Computed values

crystal  space group  case  theory  calculated largest energy gap near the Fermi level [eV]  calculated energy gap between occupied and unoccupied states [eV]  experiment
triclinic CsH2N  P1  -  RS-DDH  4.740  4.740  -
tetragonal Ba3Hf2O7  I4/mmm  Ca(Ba) center (9-fold site), 1 in every 6 substituted  DD-PBE0  5.694  5.694  -
FrLiWO4  I-4  Ni substituting for Li, 1 in 4  r²SCAN  1.315  1.315  -
monoclinic CsK3Cu2P2  Pm  neutral Vac(K) center (next to 2 Cs, 4 Cu, 5 K and 4 P), 32-atom host supercell  r²SCAN  1.065  0.000  -
wurtzite InP  -  Te(In) center, 1 in every 24 substituted  r2SCAN+D3(BJ)  0.528  0.528  InP (P63mc): band gap = 1.42 eV (nanostructure, 300 K, photoluminescence)
Mg2GeO4  Imma  -  HISS  6.191  6.191  Mg2GeO4 (spinel, Fd-3m): optical gap = 5.1 eV (film, spectroscopic ellipsometry)
monoclinic SrW2O6  C2/m  neutral Vac(W) center, 27-atom host supercell  GW (G₀W₀@r2SCAN)  5.773  5.773  -
SnSb2Te4  R-3m  Hg substituting for Sb, 1 in 8  r2SCAN+rVV10+SOC  0.216  0.000  -